Simulation summary

[DFT (r2SCAN)] tetragonal Ra₂IrH₄ (No. 139): average volume per atom = 20 A^3/atom
[r2SCAN+D4] orthorhombic metaarsenious acid (HAsO₂) (No. 33): average volume per atom = 13 A^3/atom
[DFT (r2SCAN)] trigonal Na₃ZrN₂ (No. 164): average volume per atom = 20 A^3/atom
[r2SCAN+rVV10] InI2Cl (Cmcm): average volume per atom = 44 A^3/atom
[DFT (r2SCAN)] orthorhombic BaRu₂Sn₂ (No. 70): average volume per atom = 25 A^3/atom
[r2SCAN+rVV10] LiZnSiPN4 (Pc): average volume per atom = 10 A^3/atom
[DFT-PBEsol] tetragonal scandium orthoniobate (ScNbO₄) (No. 109): average volume per atom = 12 A^3/atom
[r2SCAN+rVV10] vacancy-ordered double perovskite potassium hexachlorohafnate(IV): average volume per atom = 27 A^3/atom
[DFT (r2SCAN)] antifluorite sodium monoxide: average volume per atom = 14 A^3/atom; vs expt.: volume 14.25 Å³/atom (diffraction)
[DFT (r2SCAN)] Ti2Cu2SiP (Pmc21): average volume per atom = 13 A^3/atom
[r2SCAN+rVV10] cubic IrAsSe (No. 198): average volume per atom = 18 A^3/atom
[hybrid DFT (HSE06)] Tl3PO4 (P63): average volume per atom = 22 A^3/atom